Simulation summary

Formula; Symmetry; Case; Functional; Result; experimental value
HfKLaO6Ti; F-43m; -; PBEsol; "unit-cell parameter a 7.967 Å; D_calc 6.572 g/cc; average nearest-neighbor distance 2.127 Å"; -
FeCoB2; I-4m2; -; PBEsol; "unit-cell parameter a 2.909 Å; c-axis lattice parameter 14.57 Å; D_calc 7.346 g/cc; average nearest-neighbor distance 1.942 Å; minimum first-shell distance around B 1.797 Å; maximum first-shell bond length around boron 1.797 Å"; -
geikielite (MgTiO3); R-3; +1% biaxial strain in the (0001) plane; PBE; "unit-cell parameter a 5.147 Å; c-axis lattice parameter 13.94 Å; D_calc 3.745 g/cc; average nearest-neighbor distance 1.922 Å; minimum first-shell distance around Ti 1.882 Å; maximum first-shell bond length around titanium 1.882 Å"; "unstrained MgTiO3 (R-3): density 3.91 g/cm³ (single crystal, synthetic crystals, specific gravity); unstrained MgTiO3 (geikielite, ilmenite type, R-3): a = 5.054, c = 13.898 Å (299 K, X-ray diffraction)"
Fe2MnNi9; P-3m1; -1.5% biaxial strain in the (0001) plane; PBEsol; "unit-cell parameter a 4.868 Å; c-axis lattice parameter 6.109 Å; D_calc 9.205 g/cc; average nearest-neighbor distance 2.429 Å; minimum first-shell distance around Ni 2.423 Å; maximum first-shell bond length around nickel 2.487 Å"; -
GeSiSn; Cm; +0.8% biaxial strain in the (001) plane; PBE; "unit-cell parameter a 14.04 Å; unit-cell edge length b 4.240 Å; c-axis lattice parameter 5.938 Å; D_calc 4.562 g/cc; average nearest-neighbor distance 2.488 Å; minimum first-shell distance around Si 2.374 Å"; -
GeSiTiV; Pmm2; +2.4% biaxial strain in the (001) plane; PBE; "unit-cell parameter a 3.316 Å; unit-cell edge length b 8.060 Å; c-axis lattice parameter 4.530 Å; D_calc 5.473 g/cc; average nearest-neighbor distance 2.625 Å; minimum first-shell distance around Ge 2.615 Å"; -
baddeleyite-type NNbO; -; +3% uniaxial strain along [001]; PBE; "unit-cell parameter a 4.970 Å; unit-cell edge length b 5.010 Å; c-axis lattice parameter 5.368 Å; D_calc 6.199 g/cc; average nearest-neighbor distance 2.005 Å; minimum first-shell distance around Nb 1.986 Å"; NNbO (P21/c): a = 4.97, b = 5.033, c = 5.193 Å (298 K, X-ray diffraction, on the paper's own axes)
Cu2CoSiS4; I-42m; at 2.5 GPa; PBEsol; "unit-cell parameter a 5.069 Å; c-axis lattice parameter 10.25 Å; D_calc 4.315 g/cc; average nearest-neighbor distance 2.179 Å; minimum first-shell distance around Cu 2.229 Å; maximum first-shell bond length around copper 2.229 Å"; "Cu2CoSiS4 (stannite, I-42m) at ambient pressure: a = 5.27, c = 10.327 Å (300 K); Cu2CoSiS4 (tetragonal, I-42m) at ambient pressure: density 3.96 g/cm³ (calculated from X-ray cell)"
Hg2SSe; P3m1; -; PBEsol; "unit-cell parameter a 4.252 Å; c-axis lattice parameter 6.963 Å; D_calc 7.803 g/cc; average nearest-neighbor distance 2.579 Å; minimum first-shell distance around Se 2.638 Å; maximum first-shell bond length around selenium 2.670 Å"; -
La2PdNiGa4; Amm2; +1% uniaxial strain along [010]; PBEsol; "unit-cell parameter a 4.208 Å; unit-cell edge length b 4.274 Å; c-axis lattice parameter 17.82 Å; D_calc 7.478 g/cc; average nearest-neighbor distance 2.630 Å; minimum first-shell distance around La 3.199 Å"; -
CdO2Zn; P3m1; +1.5% biaxial strain in the (0001) plane; PBE; "unit-cell parameter a 3.482 Å; c-axis lattice parameter 5.597 Å; D_calc 5.929 g/cc; average nearest-neighbor distance 2.052 Å; minimum first-shell distance around Cd 2.182 Å; maximum first-shell bond length around cadmium 2.232 Å"; -
L11 CuPt; -; -; PBE; "unit-cell parameter a 2.735 Å; c-axis lattice parameter 12.96 Å; D_calc 15.34 g/cc; average nearest-neighbor distance 2.676 Å"; "a = 2.7, c = 12.9 Å (L1_1 (rhombohedral, ordered)); CuPt (rhombohedral mineral, R-3m): density 15.63 g/cm³ (calculated from X-ray cell)"
Nb2CN; P3m1; +2.4% uniaxial strain along [1-100]; PBEsol; "unit-cell parameter a 3.311 Å; c-axis lattice parameter 5.745 Å; D_calc 6.574 g/cc; average nearest-neighbor distance 2.017 Å; minimum first-shell distance around N 2.015 Å; maximum first-shell bond length around nitrogen 2.093 Å"; -
GeSi3; R3m; +2.4% uniaxial strain along [0001]; PBEsol; "unit-cell parameter a 3.866 Å; c-axis lattice parameter 77.80 Å; D_calc 3.105 g/cc; average nearest-neighbor distance 2.379 Å; minimum first-shell distance around Si 2.371 Å; maximum first-shell bond length around silicon 2.439 Å"; -
SrPbTi2O6; I-42m; -; PBEsol; "unit-cell parameter a 5.518 Å; c-axis lattice parameter 7.840 Å; D_calc 6.770 g/cc; average nearest-neighbor distance 2.097 Å; minimum first-shell distance around Sr 2.651 Å; maximum first-shell bond length around strontium 2.884 Å"; -
In2GaAlN4; Cm; -2% uniaxial strain along [100]; PBE; "unit-cell parameter a 12.11 Å; unit-cell edge length b 3.376 Å; c-axis lattice parameter 5.859 Å; D_calc 5.942 g/cc; average nearest-neighbor distance 1.982 Å; minimum first-shell distance around Ga 1.935 Å"; -